According to HSE12, triclinic C10H18Br2N4Se2Sn in P-1 has a calculated minimum direct band gap of 4.789 eV.

At the DFT-LDA level, Pb2Sn2MgS5 in R3m (at 2 GPa) shows a calculated VBM–CBM gap of 0.0 eV.

According to PBEsol+DMFT, cubic ordered Hf0.5Zr0.5Fe2 in F-43m (under uniaxial strain of -1% in the [001] direction) has a long-time d-shell moment in the paramagnet (maximum over sites) of 0.757 μ_B, a max. d-shell μ_inst of 1.940 μ_B and a quasiparticle mass renormalization of 1.901.

At the HSE level, α-AgGaO2 in R-3m (+1.6% uniaxial strain along [0001], other dimensions held) shows a calculated minimum direct band gap of 3.203 eV, a strain energy per atom of 3.917 meV per atom and a uniaxial stress σ (positive in tension) of 6.629 GPa. Experimentally, unstrained AgGaO2 (Pna21) has a band gap of 2.2 eV (powder).

At the DFT-LDA level, tetragonal Nb5MnPt4 in P4/mmm (remark: doubtful: it includes the strain energy of another functional's geometry) shows a formation energy of -0.5 eV per atom.

According to GGA-PBEsol, tetragonal Mg2La2Sb2P in I4/mmm has an average volume per atom of 27 A^3/atom.

According to GGA-PBEsol, TiNbO4 in C2/m has a formation energy of -2.9 eV per atom.

At the DSH level, orthorhombic CBr2Se4 in Pna2_1 (under uniaxial strain of -0.75% in the [010] direction) shows a calculated VBM–CBM gap of 3.0 eV.

At the AK13 level, monoclinic Mg2MnWO6 in P2_1/c shows a largest local spin magnetic moment μ_spin of 4.481 μ_B.

According to r2SCAN+SOC, tetragonal ScZr4TiSn4 in P4/m has an average volume per atom of 22 A^3/atom.

At the CAM-B3LYP level, orthorhombic Cs2TlAs in Amm2 shows a calculated VBM–CBM gap of 2.9 eV.

According to PBEsol+DMFT, cubic MnAl in Pm-3m (under uniaxial strain of -0.75% in the [111] direction) has a long-time d-shell moment in the paramagnet (maximum over sites) of 1.950 μ_B, a max. d-shell μ_inst of 2.559 μ_B and a quasiparticle mass renormalization of 4.274.

At the DFT-LDA level, triclinic AsSI in P-1 shows a calculated minimum direct band gap of 1.413 eV.

At the mBJ level, tetragonal LaScAl2O6 in P4/mmm shows an electron effective mass m* of 1.28 m_0.

At the r2SCAN+rVV10 level, NbF4 in I4/mmm (remark: doubtful: two programs disagree under rVV10) shows a c-axis lattice parameter of 7.796 angstrom. Measurements on NbF4 (I4/mmm) find a = 4.081, c = 8.162 Å (powder X-ray diffraction).

At the OFR2 level, orthorhombic MgMnRu4Ga2 in Immm (remark: doubtful: it includes the strain energy of another functional's geometry) shows a formation energy of -0.2 eV per atom.

At the MACE-MPA-0 (machine-learned potential) level, rhombohedral GeSi12C in R3m (biaxial ε∥ = +1.5%, (0001) plane) shows an average volume per atom of 20 A^3/atom.

At the LDA+SOC level, WAl5 in R32 (+1% biaxial strain in the (10-10) plane) shows a D(E) averaged from about 0.2 eV below to about 0.2 eV above EF of 0.265 states/eV per atom, a strain energy per atom of 2.777 meV per atom and an average in-plane stress (tensile positive) of 2.982 GPa.

At the HSE level, tetragonal Pb3CdSe4 in I4/mmm (I4mm-ordered) (remark: doubtful: it includes the strain energy of another functional's geometry) shows an energy relative to the P4/mmm ordering of 4.158 meV per atom.

According to HSE06@PBE, tetragonal BaCaSn2O6 in P4/mmm has a calculated VBM–CBM gap of 3.0 eV.

At the HSE level, tetragonal Hg2Zn5O7 in I-4m2 shows a calculated minimum direct band gap of 0.619 eV and a directionally averaged hole effective mass (harmonic mean) of 0.573 m_0.

According to DFT-LDA, cubic Xe in Im-3m has an average volume per atom of 51 A^3/atom.

According to HSE, orthorhombic Pb2P2O5 in Immm (remark: doubtful: it includes the strain energy of another functional's geometry) has a formation energy of -1.0 eV per atom.

According to GGA-PBEsol, an ultrathin sheet of Ga4TeSeS2 (remark: doubtful) has an E_vac − E_CBM of 4.1 eV.

According to HSE, Rb2Cd2PBi in P4mm has a calculated minimum direct band gap of 0.482 eV.

According to HSE, Cs2PdHgBr6 in I4/mmm (-2% uniaxial strain along [100]) has a calculated minimum direct band gap of 2.626 eV, a strain energy per atom of 0.600 meV per atom and a uniaxial stress σ (positive in tension) of -0.256 GPa.

At the r²SCAN level, hexagonal HfMoN2 in P-6m2 (P = 4 GPa) shows a D(E) averaged from about 0.2 eV below to about 0.2 eV above EF of 0.348 states/eV per atom.

According to HSE, orthorhombic Y3Co3Ge in Cmcm (remark: doubtful: it relaxed to a cell whose proportions differ from the given one's by over 8%) has a formation energy of -0.1 eV per atom.

According to SevenNet-0 (machine-learned potential), CsPbF3 in R3c (remark: doubtful) has an average volume per atom of 23 A^3/atom. Experimentally, CsPbF3 (R3c) has a volume of 21.84 Å³/atom (diffraction).

According to GGA-PBEsol, trigonal KTlZn2As2 in P-3m1 has an average volume per atom of 25 A^3/atom.

At the MS0 level, GaAuTe2 in R-3m shows a D(E) averaged from about 0.2 eV below to about 0.2 eV above EF of 0.482 states/eV per atom and an average Fermi velocity of 9.174 10⁵ m/s.

At the WC level, orthorhombic MgLa3N in Pmmm shows a calculated VBM–CBM gap of 0.0 eV.